Calculated properties

compound, symmetry, case, measured, functional, remark, result
lanthanum trifluoride (LaF3), "P63/mmc, hexagonal", +2% uniaxial strain along [0001], "unstrained LaF3 (P-3c1): density 5.936 g/cm³; unstrained LaF3 (P63/mmc): a = 4.149 Å (290 K, Z=2 subcell)", PBEsol, -, lattice parameter a 4.107 Å; c-axis length 7.427 Å; crystallographic density Dx 5.996 g/cm³; mean NN distance 2.412 Å; shortest F–X distance (X in the first shell) 2.371 Å; distance from F to its farthest first-shell neighbor 2.686 Å
HfTiIn4Al6, "I-42m, tetragonal", -, -, PBEsol, without LO-TO splitting, highest optical phonon frequency at Γ 298 1/cm
La2AsSe, Pmmn, -, -, HSE06, -, "near-Fermi-level density of states (DOS, window half-width ≈ 0.4 eV) 0.336 states/eV per atom"
Ni3Co4Ga, "P4/mmm, tetragonal", -, -, PBEsol+DMFT, -, max. long-lived d moment (PM state) 0.861 μB; max. d-shell μ_inst 1.612 μB; quasi-particle mass in units of the bare band mass 2.297
CuHgAlTe3, "Cm, monoclinic", -, -, MACE-MPA-0 (machine-learned potential), -, formation energy from the elements -0.30 eV per atom
Y2MgAl, "P4/mmm, tetragonal", -, -, HSE06, -, computed band gap 0.00 eV
MnPt4Zn, "P4/mmm, tetragonal", -, -, rev-vdW-DF2, not the ground state, "near-Fermi-level density of states (DOS, window half-width ≈ 0.2 eV) 0.771 states/eV per atom; spin polarisation near the Fermi level 35.60 %; highest spin magnetic moment among all atomic sites 3.452 μB"
Hf3VC3N, "Cm, monoclinic", on the lattice of Ti3VC3N, -, optB86b-vdW, -, "near-Fermi-level density of states (DOS, window half-width ≈ 0.2 eV) 0.216 states/eV per atom"
FeCo8, I4/mmm, -, -, PET-OMat-S (machine-learned potential), -, bulk modulus B0 175 GPa
lead tetroxide (Pb3O4), "Pbam, orthorhombic", +0.5% uniaxial strain along [100], -, optB88-vdW, -, directionally averaged hole effective mass (harmonic mean) 0.568 m0
Cr2Te3, R-3, -, -, SevenNet-0 (machine-learned potential), -, formation energy from the elements -0.28 eV per atom
Sr2Pd4As3Sb, "P-4m2, tetragonal", -, -, r2SCAN, -, crystallographic density Dx 7.554 g/cm³; mean NN distance 2.711 Å; lattice parameter a 4.480 Å; c-axis length 10.37 Å; average Sr-site bond length (18 nearest neighbors) 3.475 Å
wurtzite magnesium sulphide, -, -, MgS (Fm-3m): volume 17.61 Å³/atom (diffraction), r2SCAN, -, volume per atom 22.6 A^3/atom
Ag3Al5, "Pmmm, orthorhombic", -, -, vdW-DF3-opt2, -, "near-Fermi-level density of states (DOS, window half-width ≈ 0.2 eV) 0.354 states/eV per atom"
Ti5MoCu2, "I4/mmm, tetragonal", -, -, MACE-MPA-0 (machine-learned potential), -, shear modulus (VRH average) 37.16 GPa; VRH-averaged elastic modulus E 100.1 GPa; elastic tensor component C11 173.5 GPa; elastic tensor component C12 68.36 GPa; elastic tensor component C13 85.38 GPa; elastic tensor component C33 152.9 GPa
B6P3AsSb2, P3m1, -, -, r2SCAN, -, volume per atom 14.1 A^3/atom